Calculated properties

At the HSE06 level, yttrium(III) chloride in P6_3/m shows a theoretical band gap of 5.4 eV. At the r2SCAN level, As3 Sb1 Ta4 in Pmm2 shows a net magnetic moment μ of 0.0 Bohr magnetons per atom. According to r2SCAN+rVV10, NiSO4·4H2O in P1 has a volumetric mass density of 2.67 g/cm^3, an energy above the lowest-energy combination of other phases of 17 meV atom⁻¹ and a crystal binding energy relative to isolated atoms of 3.95 eV atom⁻¹. According to r2SCAN, VMnCoGa in F-43m has an average volume per atom of 12 Å³/atom. At the vdW-DF-cx level, KCaBiI6 in P312 shows an average volume per atom of 43 Å³/atom. According to r2SCAN+rVV10, Tl2PbBr4 in I-42d has a theoretical band gap of 2.3 eV. At the r2SCAN+rVV10 level, PbF4 in I41/amd shows an average volume per atom of 13 Å³/atom. In the lab, PbF4 (I4/mmm) shows a volume of 14.48 Å³/atom (diffraction). At the r2SCAN level, TiCd in P4/mmm shows an E_f of -0.1 eV atom⁻¹. At the r2SCAN level, I3 Rb1 Yb1 in Pnma shows an average volume per atom of 42 Å³/atom. At the r2SCAN level, Ba1 Zn1 in Cmcm shows a volumetric mass density of 4.46 g/cm^3, a crystal binding energy relative to isolated atoms of 1.90 eV atom⁻¹ and a Fermi-level density of states of 1.02 per eV per atom. According to r2SCAN+rVV10, ZrNi4P2 in P42/mnm has a net magnetic moment μ of 0.0 Bohr magnetons per atom. According to r2SCAN, LiMnSb in P4/nmm has a volumetric mass density of 4.51 g/cm^3, an energy above the lowest-energy combination of other phases of -57 meV atom⁻¹ and a crystal binding energy relative to isolated atoms of 2.95 eV atom⁻¹. At the r2SCAN level, Al2 F7 Rb1 in P4/mmm shows an average volume per atom of 13 Å³/atom. At the r2SCAN level, Ba2 Na3 Se8 V2 in P2 shows a largest site-resolved magnetic moment of 0.98 μ_B, a magnetic polarization J of 0.03 T, a magnitude of the spin polarization at the Fermi level of 100 % and a FM stabilisation energy against the most favourable competing order of 1 meV per magnetic atom. According to r2SCAN+rVV10, H4 O4 Pb1 in Cc has a theoretical band gap of 1.7 eV. At the AFQMC on cohesion (with the RPA's size correction) level, Li1 N1 Sr1 in P4_2/mmc shows an E_coh (AFQMC) of 3.29 eV atom⁻¹ and a relative correlation contribution to the cohesive energy of 53 %.